Calculated properties

ZnO, at 12 GPa by DFT (PBEsol) -> polycrystalline shear modulus in the Voigt-Reuss-Hill approximation 28.44 GPa, Hill-averaged Young's modulus 81.43 GPa, elastic stiffness constant C11 237.9 GPa, elastic stiffness constant C12 185.2 GPa, elastic stiffness constant C13 172.2 GPa; vs measured: ZnO (P63mc) at ambient pressure: Young's modulus 125 GPa (ceramic, approximate, extrapolated to zero porosity, ultrasonic velocity); ZnO (hexagonal, P63mc) at ambient pressure: C11 207 GPa (single crystal, 293 K, ultrasonic); ZnO (zincite, P63mc) at ambient pressure: shear modulus 46.8 GPa (single crystal, 298 K), C12 121.1 GPa (single crystal, 298 K), C13 105.1 GPa (single crystal, 298 K)
ScRh3B (space group No. 221) by r2SCAN meta-GGA -> density of electronic states g(E) within roughly 0.2 eV on either side of the Fermi level 0.620 states/eV per atom
LaCu2 (space group P6/mmm), +2.4% uniaxial strain along [0001] by DFT (PBE) -> volume per atom 21.0 Å3/atom; vs measured: unstrained LaCu2 (P6/mmm): volume 20.76 Å³/atom (diffraction)
Ti2CGa MAX phase (space group P63/mmc) by r2SCAN meta-GGA -> density of electronic states g(E) within roughly 0.2 eV on either side of the Fermi level 0.330 states/eV per atom
CdHgS2 (space group No. 115) by DFT (PBEsol) -> bulk modulus B 61 GPa
hexagonal TiB2 by DFT (PBE) -> bulk modulus B 255 GPa; vs measured: bulk modulus 252 GPa (hexagonal, from single-crystal elastic constants)
D022 TiAl3 (space group No. 139) by vdW-DF-C09 -> calculated band-gap energy 0.00 eV; vs measured: TiAl3 (phase not stated): band gap 0 eV (metallic, no gap)
KCl by r2SCAN meta-GGA -> calculated direct gap E_g,dir 5.837 eV; vs measured: band gap 8.5 eV (NaCl structure, approximate value)
CsCl-type CaTl by DFT-LDA -> density of electronic states g(E) within roughly 0.2 eV on either side of the Fermi level 0.479 states/eV per atom, Fermi velocity averaged over the Fermi surface 9.117 10⁵ m/s
HfTiN2 (space group No. 129), 2 + 2 superlattice by DFT (PBEsol) -> phonon resistivity ρ_ph perpendicular to c at T = 300 K 23.93 μΩ·cm, e-ph resistivity at 300 K (I ∥ c) 29.09 μΩ·cm, dimensionless electron–phonon coupling λ_el-ph 1.018, mean free path of electrons at 300 K 3.393 nm
zincblende ZnS by r²SCAN+D3(BJ) -> volume per atom 19.1 Å3/atom; vs measured: volume 19.84 Å³/atom (diffraction)
ScGaN2 (space group No. 166) by DFT (PBEsol) -> Debye temperature (elastic) 649.3 K